DFT results

[r²SCAN+rVV10] Hg₂CdSe₂S(100) slab in Cmc2₁: ionization potential = 5.9 eV
[r2SCAN] C40 tantalum disilicide: shear modulus = 157 GPa, Young's modulus = 373 GPa [experiment: shear modulus = 151 GPa (295 K, resonant ultrasound spectroscopy), Young's modulus = 337 GPa (293 K)]
[r2SCAN] Li₃Ba₃Cu₄N₄ in Immm: volume = 19 Å³ per atom
[r2SCAN] IrGe in Pnma: shear modulus = 70 GPa, Young's modulus = 186 GPa
[r2SCAN] Ag2MgScF7 in Imm2: energy of formation = -3.0 eV per atom
[HSE06] Ti₁₅VO₂₄ in P1: volume = 11 Å³ per atom
[r²SCAN+rVV10] HfSbTe in Immm: density = 9.44 g/cm³, energy above competing phases = -22 meV/atom, cohesive energy = 4.75 eV/atom, states at Fermi level = 0.15 per eV per atom
[r2SCAN] Ca3MgO4 in Cmmm: net moment = 0.0 μB per atom
[r²SCAN+rVV10] CaSbO₂I in P2₁/m: shear modulus = 18 GPa, Young's modulus = 48 GPa
[HSE06] PbTi₃O₇ in P2₁/m: net moment = 0.0 μB per atom
[r2SCAN] FeCoPd₆ in P4/mmm: computed band gap = 0.0 eV
[G0W0@HSE06] LaBi₂O₄Cl in P2₁/c, start: HSE06: least direct gap by G0W0 from HSE06 = 4.06 eV, excess of the least direct gap over the band gap by G0W0 from HSE06 = 0.00 eV [experiment: band gap = 2.79 eV (powder, optical absorption edge)]
[r2SCAN] perovskite calcium ferrate(IV) in Pnma, (100) surface: surface energy = 1.0 J/m²
[r2SCAN] V3GeN in Cmcm: net moment = 0.0 μB per atom
[r2SCAN] rubidium hyperoxide (RbO₂) in Immm (remark: the magnetic order is undecided): largest atomic moment = 0.32 μB, magnetisation = 0.20 T
[r2SCAN] Tb2C2Te in C2/c: energy of formation = -0.9 eV per atom